{"compound": "platinum monoboride", "space_group": "P6_3/mmc", "method": "GGA-PBE", "heat of formation [eV per atom]": 0.07}
{"compound": "Rb2CuVS4", "space_group": "C2", "method": "r2SCAN+rVV10", "magnetization M [μB per atom]": 0.00}
{"compound": "Zr2TlGe2Te2", "space_group": "I4/mmm", "method": "r²SCAN", "site magnetic moment (max.) [μB]": 0.05, "volume magnetization μ0M [T]": 0.02, "absolute spin polarisation at the Fermi level [%]": 3, "ferromagnetic stabilization energy relative to the lowest competing magnetic order [meV per magnetic atom]": 2}
{"compound": "LiYS2", "space_group": "R-3m", "method": "r²SCAN", "density [g/cc]": 3.25, "formation energy with respect to competing phases [meV/atom]": -51, "cohesive energy of the solid [eV per atom]": 5.02}
{"compound": "CuNb3S6", "space_group": "P3m1", "method": "r²SCAN", "density [g/cc]": 4.72, "formation energy with respect to competing phases [meV/atom]": 3, "cohesive energy of the solid [eV per atom]": 5.22, "DOS at the Fermi level [per eV per atom]": 0.45}
{"compound": "Te3 Ti2", "space_group": "P-3m1", "method": "r2SCAN+rVV10", "heat of formation [eV per atom]": -0.73}
{"compound": "Cs7 I8 Tl1", "space_group": "Fm-3m", "system": "non-spin-polarized", "method": "HSEsol", "density [g/cc]": 4.10}
{"compound": "F9 Hg3 Rb2", "space_group": "Cmmm", "method": "r²SCAN", "bulk modulus B [GPa]": 64}
{"compound": "As1 Cr2 O7", "space_group": "P1", "method": "r2SCAN+U", "site magnetic moment (max.) [μB]": 2.31, "volume magnetization μ0M [T]": 0.00, "ferromagnetic stabilization energy relative to the lowest competing magnetic order [meV per magnetic atom]": -1}
{"compound": "La3 Nb1 S6", "space_group": "R-3c", "method": "r2SCAN+rVV10", "magnetization M [μB per atom]": 0.00}
{"compound": "cesium chromium trichloride", "space_group": "P2_1/c", "method": "r2SCAN+rVV10", "density [g/cc]": 3.44, "formation energy with respect to competing phases [meV/atom]": 38, "cohesive energy of the solid [eV per atom]": 3.54}
{"compound": "NaTi2O2", "space_group": "R-3m", "method": "r²SCAN", "bulk modulus B [GPa]": 138}
{"compound": "dibarium silicide", "space_group": "Pnma", "method": "r2SCAN+rVV10", "magnetization M [μB per atom]": 0.00}
{"compound": "Cl3 Li5 Na2 O2", "space_group": "I4/mmm", "method": "r²SCAN", "ε∞ (r2SCAN)": 2.76}
{"compound": "Br5 Cs3 Mg1", "space_group": "I4/mcm", "method": "r2SCAN+rVV10", "heat of formation [eV per atom]": -1.96}
{"compound": "rubidium germanium bromide", "space_group": "P2_12_12_1", "method": "r2SCAN+rVV10", "atomic volume [Å³ per atom]": 32.5, "experiment": "RbGeBr3 (Pna21): volume 34.80 Å³/atom (diffraction)"}